Computed values

Crystal & Space group & Case & Theory & Remark & Result & lab value \\
\hline
Fe2PtNi5 & Pmmm, no. 47 & - & PET-OMat-S (machine-learned potential) & - & min. optical phonon freq. at Γ (imag. as negative) 116.5 1/cm & - \\
Cu2FeSnS4 & I-42m & - & MACE-MPA-0 (machine-learned potential) & - & atomic volume 20.1 Å³ per atom & volume 19.91 Å³/atom (diffraction) \\
RuCoBr6 & P-31m, no. 162 & - & PBE+D3(BJ) & - & atomic volume 25.8 Å³ per atom & - \\
CaHfMn4Si4 & C2/m, no. 12 & - & PET-OMat-S (machine-learned potential) & without LO-TO splitting & top zone-centre optical mode 443 1/cm & - \\
chalcopyrite MgSnAs2 & I-42d & on the lattice of CdSnAs2 & PBEsol & - & average nearest-neighbor distance ⟨d_NN⟩ 2.630 angstrom; average of the 4 shortest interatomic distances from the Mg site 2.632 angstrom & - \\
In3P2As & Imm2 & - & PBE & - & E_f -0.23 eV/atom & - \\
θ-dinickel silicide & P6_3/mmc, no. 194 & - & LDA & - & density of states within about 0.2 eV of the Fermi energy 0.575 states/eV per atom & - \\
V9CrFe2Ga4 & Pm & - & PBE & - & a-axis length 4.705 angstrom; length of lattice vector b 4.682 angstrom; lattice parameter c 9.473 angstrom; β (conventional cell) 90.20 deg & - \\
TaVN2 & Pmm2, no. 25 & uniaxial strain ∥ [100]: -3%, transverse dimensions constant & revPBE & - & density of states within about 0.2 eV of the Fermi energy 0.112 states/eV per atom; energy relative to the unstrained structure 24.19 meV atom⁻¹; longitudinal stress in uniaxial tension (+) or compression (−) -26.29 GPa & - \\
rhombohedral potassium metaniobate & - & at p = 4 GPa & SevenNet-0 (machine-learned potential) & - & min. optical phonon freq. at Γ (imag. as negative) 166.4 1/cm & - \\
FeGe2Te2Se & P1, no. 1 & - & PET-OMat-S (machine-learned potential) & not the ground state & Hill-averaged shear modulus G_H 15.38 GPa; Hill Young's modulus E_H 39.35 GPa; ν (Hill average) 0.279; longitudinal wave velocity of the polycrystalline aggregate 2.917 km s⁻¹; isotropic aggregate V_S 1.615 km s⁻¹; Debye characteristic temperature from elastic data 182.9 K & - \\
rock-salt lanthanum monoarsenide & Fm-3m, no. 225 & at p = 1 GPa & PBEsol & - & a-axis length 6.086 angstrom; calculated density 6.301 g/cc; average nearest-neighbor distance ⟨d_NN⟩ 3.043 angstrom; smallest separation between any lanthanum atom and another atom 3.043 angstrom & LaAs (NaCl type (B1), Fm-3m) at ambient pressure: a = 6.13 Å \\
Bi2FeAlO6 & Pmm2, no. 25 & - & LDA & not the ground state & highest spin magnetic moment among all atomic sites 4.057 μB & - \\
MnFeTe2 & - & 2D slab, in-plane uniaxial ε = -2%, ⊥ shortest lattice translation & PW91 & - & net magnetization 0.95 Bohr magnetons per atom & - \\
NdPd2Si2 & I4/mmm, no. 139 & +0.8% (001) biaxial strain & SevenNet-0 (machine-learned potential) & - & energy relative to the unstrained structure 0.911 meV atom⁻¹; mean in-plane stress (negative in compression) 1.032 GPa & - \\
calcium dichloride & Fm-3m, no. 225 & +2% (001) biaxial strain & SevenNet-l3i5+D3(BJ) (machine-learned potential) & - & energy relative to the unstrained structure 6.320 meV atom⁻¹; mean in-plane stress (negative in compression) 1.982 GPa & - \\
ordered W0.5Mo0.5O3 & P4/n, no. 85 & +2.4% (001) biaxial strain & PBEsol & - & mean in-plane stress (negative in compression) 2.418 GPa & - \\
ordered Al0.25Ga0.75P & P-43m, no. 215 & -1.2% (001) biaxial strain & PBEsol & - & reciprocal of the direction-averaged inverse hole effective mass 0.247 m_0; energy relative to the unstrained structure 2.684 meV atom⁻¹; mean in-plane stress (negative in compression) -1.716 GPa & - \\
Ga2AlP3 & Imm2, no. 44 & - & PBE & - & min. optical phonon freq. at Γ (imag. as negative) 101.3 1/cm; mean electronic dielectric constant ε_∞ 9.693 & - \\
Al & I-43d & - & r²SCAN & - & atomic volume 17.1 Å³ per atom & Al (Fm-3m): volume 16.60 Å³/atom (diffraction) \\
SnBi2Te4 & - & 2D slab & PBEsol & - & VBM depth below vacuum 5.09 eV & - \\
rock-salt lithium chloride & Fm-3m, no. 225 & - & LDA & - & atomic volume 15.3 Å³ per atom & volume 17.00 Å³/atom (diffraction) \\
IrCoSi4 & R-3m, no. 166 & - & MACE-MPA-0 (machine-learned potential) & - & E_f -0.48 eV/atom & - \\
Mg2SiO4 & Fd-3m & +2% uniaxial strain along [001] & PET-OMAD-S+D3(BJ) (machine-learned potential) & - & atomic volume 9.4 Å³ per atom & unstrained Mg2SiO4 (Fd-3m): volume 9.36 Å³/atom (diffraction) \\
Hg6SSe5 & Cm, no. 8 & in the unit cell of Cd6SSe5 & PBE & - & average nearest-neighbor distance ⟨d_NN⟩ 2.639 angstrom; average of the 4 shortest interatomic distances from the Hg site 2.660 angstrom & - \\
ordered Hf0.25Zr0.75S2 & Amm2, no. 38 & - & PBE & doubtful: it includes the strain energy of another functional's geometry & E_f -1.40 eV/atom & - \\
ordered Mg0.5Zn0.5O & P3m1, no. 156 & +1.5% biaxial strain parallel to (0001), zero out-of-plane strain & GW (G0W0@PBE) & - & calculated band gap 3.59 eV & Mg0.5Zn0.5O (alloy): band gap 4.5 eV (film) \\
Cd3ZnTe2Se2 & Cmm2 & - & PBE & - & distance from selenium to the furthest atom in its first coordination sphere 2.725 angstrom & - \\
PtNi3Al4 & R3, no. 146 & at p = 3 GPa & PBEsol & - & a-axis length 6.546 angstrom; lattice parameter c 8.062 angstrom; calculated density 7.977 g/cc; average nearest-neighbor distance ⟨d_NN⟩ 2.410 angstrom; shortest center-to-vertex distance in the Pt coordination polyhedron 2.474 angstrom; distance from platinum to the furthest atom in its first coordination sphere 2.865 angstrom & - \\
Nb2TiVO8 & Cm, no. 8 & -1.5% [010] uniaxial strain & PBEsol & - & distance from vanadium to the furthest atom in its first coordination sphere 2.192 angstrom; average lateral strain 0.591 % & - \\
Li7NbO6 & R3, no. 146 & +3% (10-10) biaxial strain & HSE06@PBE & - & calculated minimum direct energy gap 5.977 eV & - \\
EuIr2Pb2 & P4/nmm, no. 129 & - & PBE+U & - & atomic volume 24.4 Å³ per atom & - \\